{"formula": "W2AlN", "sg": "P63/mmc", "xc": "PBE", "mean atomic volume [Å³/atom]": 12.9}
{"formula": "BiTiScLaO6", "sg": "Pm", "case": "at p = 2 GPa", "xc": "RPBE", "mean atomic volume [Å³/atom]": 14.8}
{"formula": "full-Heusler Ga2IrLi", "xc": "SevenNet-0 (machine-learned potential)", "mean atomic volume [Å³/atom]": 14.2, "experimental value": "volume = 13.53 Å³/atom (diffraction)"}
{"formula": "ordered ZnS0.5Te0.5", "sg": "P6_3mc", "xc": "r²SCAN", "mean atomic volume [Å³/atom]": 23.7}